Simulation summary

HISS gives Co2RhAl (space group P4/mmm) a frequency of the lowest Γ-point optical mode (negative values denote imaginary frequencies) of 194.1 1/cm.
HSE06 hybrid DFT gives VPSe (space group Immm) (same cell size and shape as NbPSe) a net spin moment of 0.36 μB/atom.
r2SCAN+D3(BJ) predicts that Li5YO4 (space group C2/m) has an average high-frequency dielectric constant of 3.209 and a mean long-wavelength refractive index of 1.791.
rSCAN gives Pt3Pb (space group Pm-3m) (same cell size and shape as Pt3Al) a calculated band-gap energy of 0.00 eV.
DFT (PBEsol) predicts that K2Mg2AsP (space group P4mm) (1/1 superlattice) has an effective mass of electrons of 0.17 m_0.
MACE-MPA-0 (machine-learned potential) predicts that K2GeClBr3 (space group Immm) has a frequency of the lowest Γ-point optical mode (negative values denote imaginary frequencies) of -102.8 1/cm.
HSE06 hybrid DFT gives PtNi3 (space group R-3m) (+1.5% shear deformation between [1-100] and [0001]) a density of electronic states g(E) within roughly 0.2 eV on either side of the Fermi level of 0.235 states/eV per atom, a spin polarization around the Fermi energy of 0.06 % and a largest local magnetic moment (spin contribution) of 1.175 μB.
rev-vdW-DF2 gives BiSCl (space group P3m1) (remark: without LO-TO splitting) a maximum zone-center phonon frequency (no LO-TO splitting) of 260 1/cm.
r2SCAN meta-GGA gives Ba4N2HBr (space group R-3m) (+0.75% biaxial strain in the (0001) plane) an energy difference ΔE with respect to the unstrained lattice of 0.717 meV per atom and a mean in-plane stress (negative in compression) of 0.572 GPa.
HSE06+D3 gives CuAlTe2 (space group Pm) (under an applied pressure of 1 GPa) (remark: doubtful) a calculated band-gap energy of 1.36 eV. As measured, CuAlTe2 (I-42d) at ambient pressure has a band gap of 2.06 eV.
HSE06 hybrid DFT gives BaCa2As2 (space group P-3m1) an E_form of -1.34 eV per atom.
GFN1-xTB (tight binding) gives B2NP (space group R3m) (remark: without LO-TO splitting) a maximum zone-center phonon frequency (no LO-TO splitting) of 953 1/cm.
HSE06 hybrid DFT gives TiRh2Ga (space group I4/mmm) a Debye temperature from elastic wave velocities of 455.6 K.
HSE06 hybrid DFT predicts that VNb2CN2 (space group I4/mmm) (same cell size and shape as TiNb2CN2) has a calculated band-gap energy of 0.00 eV.
DFT (PBEsol) gives Na2LiO3 (space group Cm) an E_form of -1.15 eV per atom.
DFT-LDA gives KNaCa2Br6 (space group R3) an effective mass of electrons of 0.34 m_0.
PET-OMat-S (machine-learned potential) predicts that Co2NiGe3 (space group C2/m) has a bulk modulus of 139 GPa.
MACE-MPA-0 (machine-learned potential) predicts that MnPt5 (space group P4/mmm) (remark: not the ground state) has an E_form of -0.17 eV per atom.
DFT-LDA predicts that Mg4Pt3AuSb4 (space group P-43m) has a cell volume per atom of 20.5 A^3/atom.
DFT (PBEsol) gives BaCuAs (space group P-6m2) a bulk modulus of 59 GPa.
r2SCAN meta-GGA gives Zr3In (space group P63/mmc) a unit-cell edge length a of 6.315 Å, a c-axis lattice parameter of 5.201 Å, a volumetric mass density of 7.182 g/cc and a ⟨dNN⟩ of 3.126 Å.
PBEsol+SOC predicts that BaFeO3 (space group Pm-3m) (-2.25% (001) biaxial strain) has a net spin moment of 0.69 μB/atom. Experiment gives unstrained BaFeO3 (cubic perovskite, Pm-3m) a saturation moment per atom of 0.7 μB (powder, in a saturating field, magnetisation).
SevenNet-0 (machine-learned potential) gives CdAlSiN3 (space group P21) (-1.5% biaxial strain in the (100) plane) a frequency of the lowest Γ-point optical mode (negative values denote imaginary frequencies) of 107.6 1/cm.
PET-MAD-S 1.6 (machine-learned potential) predicts that MoTi3C4 (space group I4/mmm) has a frequency of the lowest Γ-point optical mode (negative values denote imaginary frequencies) of 178.5 1/cm.